r²SCAN predicts that In2Ga2N3As (Pmm2) has a mean atomic volume of 15.9 Å³ per atom. PET-OMat-S (machine-learned potential) predicts that wurtzite InSb has a mean atomic volume of 36.5 Å³ per atom. In the lab, InSb (F-43m) shows a volume of 33.98 Å³/atom (diffraction). PET-OMAD-S (machine-learned potential) predicts that WBiO4 (Pnc2) (remark: doubtful: it relaxed to a cell whose proportions differ from the given one's by over 8%) has a mean atomic volume of 13.4 Å³ per atom. r²SCAN gives geikielite (MgTiO3) (-1.2% uniaxial strain along [1-100]) a mean atomic volume of 10.2 Å³ per atom. When unstrained MgTiO3 (R-3) is measured, the volume is 10.25 Å³/atom (diffraction). GGA-PBEsol predicts that Cs2CuCl (Cmcm) has a mean atomic volume of 40.1 Å³ per atom. r²SCAN predicts that Ba2AgAs (R-3m) has a mean atomic volume of 40.0 Å³ per atom. SevenNet-l3i5 (machine-learned potential) gives TaInF6 (Fm-3m) a mean atomic volume of 24.9 Å³ per atom. r2SCAN+D3(BJ) gives BaPtZn (P63/mmc) (-1% uniaxial strain along [11-20]) a mean atomic volume of 25.5 Å³ per atom.